DFT results

- Cd6 Mg2 S3 Se5 (Cm): MACE-MPA-0 (machine-learned potential) G_VRH 14.53 GPa, VRH Young's modulus 39.21 GPa, ν_VRH 0.349, aggregate compressional wave velocity VP 3.733 km/s, isotropic aggregate VS 1.796 km/s, θD from elastic constants 198.1 K
- Cu2 Pt1 Rh1 (P3m1): MACE-MPA-0 (machine-learned potential) G_VRH 64.63 GPa, VRH Young's modulus 173.0 GPa, single-crystal elastic constant C11 303.6 GPa, single-crystal elastic constant C12 154.9 GPa, single-crystal elastic constant C13 106.7 GPa, single-crystal elastic constant C33 273.8 GPa
- HfNb2CN2 (P-3m1): MACE-MPA-0 (machine-learned potential) G_VRH 122.0 GPa, VRH Young's modulus 317.8 GPa, single-crystal elastic constant C11 420.8 GPa, single-crystal elastic constant C12 185.7 GPa, single-crystal elastic constant C13 202.6 GPa, single-crystal elastic constant C33 386.8 GPa
- NaAgSe (P4/nmm): PET-OMat-S (machine-learned potential) G_VRH 16.70 GPa, VRH Young's modulus 43.26 GPa, single-crystal elastic constant C11 65.50 GPa, single-crystal elastic constant C12 14.24 GPa, single-crystal elastic constant C13 24.53 GPa, single-crystal elastic constant C33 59.97 GPa
- Ge2 O8 Si1 W1 (C2/m): SevenNet-0+D3(BJ) (machine-learned potential) G_VRH 106.5 GPa, VRH Young's modulus 274.3 GPa
- ordered In0.4Ga0.6As (C2): r²SCAN+SOC G_VRH 38.74 GPa, VRH Young's modulus 97.14 GPa, ν_VRH 0.254, theoretical Vickers hardness (Hv, empirical model) 5.850 GPa, aggregate compressional wave velocity VP 4.650 km/s
- As1 Br1 Ni2 (P-4m2): PBEsol (remark: doubtful) G_VRH 12.00 GPa, VRH Young's modulus 34.33 GPa, single-crystal elastic constant C11 108.3 GPa, single-crystal elastic constant C12 39.58 GPa, single-crystal elastic constant C13 78.34 GPa, single-crystal elastic constant C33 199.7 GPa
- ordered Mg0.75Zn0.25O (P4/mmm): MACE-MPA-0 (machine-learned potential) G_VRH 97.55 GPa, VRH Young's modulus 241.7 GPa, E − E(Cmmm) 4.56 meV atom⁻¹
- As3 Ga4 N1 (P-43m): GFN1-xTB (tight binding) G_VRH 32.41 GPa, VRH Young's modulus 83.16 GPa, single-crystal elastic constant C11 96.66 GPa, single-crystal elastic constant C12 47.54 GPa, single-crystal elastic constant C44 39.01 GPa, ν_VRH 0.283
- Sc1 Si2 Yb1 (Amm2): PBE G_VRH 50.83 GPa, VRH Young's modulus 124.2 GPa, ν_VRH 0.222, aggregate compressional wave velocity VP 5.061 km/s, isotropic aggregate VS 3.026 km/s, θD from elastic constants 364.2 K
- Ge1 N8 Si3 Zn4 (P-4): PET-OMAD-S (machine-learned potential) G_VRH 108.7 GPa, VRH Young's modulus 274.9 GPa, single-crystal elastic constant C11 288.3 GPa, single-crystal elastic constant C12 144.7 GPa, single-crystal elastic constant C13 153.6 GPa, single-crystal elastic constant C33 276.4 GPa
- C2 Ti1 V1 (Imma): GFN1-xTB (tight binding) G_VRH 125.4 GPa, VRH Young's modulus 321.6 GPa, largest normal-mode wavenumber at the simulation cell's Brillouin-zone center 636.9 1/cm, configurational energy (R-3m ordering taken as zero) -14.22 meV atom⁻¹, ν_VRH 0.283, aggregate compressional wave velocity VP 8.574 km/s
- ordered AlP0.5As0.5 (P3m1): PET-MAD-S 1.6 (machine-learned potential) G_VRH 43.95 GPa, VRH Young's modulus 110.2 GPa, single-crystal elastic constant C11 139.5 GPa, single-crystal elastic constant C12 50.34 GPa, single-crystal elastic constant C13 32.28 GPa, single-crystal elastic constant C33 160.8 GPa
- Sr2NbTiO6 (P4/mmm): SevenNet-l3i5 (machine-learned potential) G_VRH 81.06 GPa, VRH Young's modulus 208.6 GPa, ν_VRH 0.287, aggregate compressional wave velocity VP 7.184 km/s, isotropic aggregate VS 3.928 km/s, θD from elastic constants 554.3 K
- ScAsO4 (I-4): SevenNet-l3i5 (machine-learned potential) G_VRH 11.83 GPa, VRH Young's modulus 29.64 GPa, single-crystal elastic constant C11 40.70 GPa, single-crystal elastic constant C12 1.50 GPa, single-crystal elastic constant C13 15.42 GPa, single-crystal elastic constant C33 34.83 GPa
- Li2 Nb1 Se6 Ta1 (R3): SevenNet-l3i5 (machine-learned potential) G_VRH 11.30 GPa, VRH Young's modulus 30.85 GPa, single-crystal elastic constant C11 55.13 GPa, single-crystal elastic constant C12 22.86 GPa, single-crystal elastic constant C13 30.89 GPa, single-crystal elastic constant C33 68.20 GPa
- KHfPBr2 (P-6m2): PBEsol G_VRH 7.44 GPa, VRH Young's modulus 21.05 GPa, single-crystal elastic constant C11 59.60 GPa, single-crystal elastic constant C12 58.64 GPa, single-crystal elastic constant C13 16.98 GPa
- elemental rhodium: GFN1-xTB (tight binding) G_VRH 87.73 GPa, VRH Young's modulus 228.7 GPa, single-crystal elastic constant C11 300.4 GPa, single-crystal elastic constant C12 141.0 GPa, single-crystal elastic constant C44 93.53 GPa, ν_VRH 0.304; vs expt.: shear modulus 153 GPa, Young's modulus 372 GPa (298 K), C11 413 GPa (fcc, 300 K), C12 194 GPa (fcc, 300 K), C44 184.1 GPa (single crystal, 300 K), Poisson's ratio 0.26 (fcc, 298 K, annealed)
- Bi1 Nb1 O6 Rb2 (Fm-3m): PBEsol G_VRH 100.7 GPa, VRH Young's modulus 244.4 GPa, single-crystal elastic constant C11 316.3 GPa, single-crystal elastic constant C12 55.47 GPa, single-crystal elastic constant C44 84.60 GPa
- Y4CdAs4S (R3m): PET-OMat-S (machine-learned potential) G_VRH 6.18 GPa, VRH Young's modulus 17.74 GPa, single-crystal elastic constant C11 53.88 GPa, single-crystal elastic constant C12 39.64 GPa, single-crystal elastic constant C13 39.04 GPa, single-crystal elastic constant C33 66.68 GPa
- NiRh2 (Immm): MACE-MPA-0 (machine-learned potential) G_VRH 108.4 GPa, VRH Young's modulus 283.5 GPa, ν_VRH 0.307, aggregate compressional wave velocity VP 5.942 km/s, isotropic aggregate VS 3.134 km/s, θD from elastic constants 440.7 K
- ordered HgS0.5Se0.5 (P3m1): PBE (remark: doubtful) G_VRH 13.71 GPa, VRH Young's modulus 37.38 GPa, single-crystal elastic constant C11 64.33 GPa, single-crystal elastic constant C12 41.02 GPa, single-crystal elastic constant C13 30.83 GPa, single-crystal elastic constant C33 76.89 GPa
- CdMnS2 (I-42d): SevenNet-0 (machine-learned potential) G_VRH 15.53 GPa, VRH Young's modulus 42.48 GPa, ν_VRH 0.368, aggregate compressional wave velocity VP 4.300 km/s, isotropic aggregate VS 1.967 km/s, θD from elastic constants 229.0 K
- Ba1 O3 Sr2 (P-3m1): RPBE G_VRH 47.09 GPa, VRH Young's modulus 115.9 GPa, single-crystal elastic constant C11 133.5 GPa, single-crystal elastic constant C12 40.56 GPa, single-crystal elastic constant C13 39.59 GPa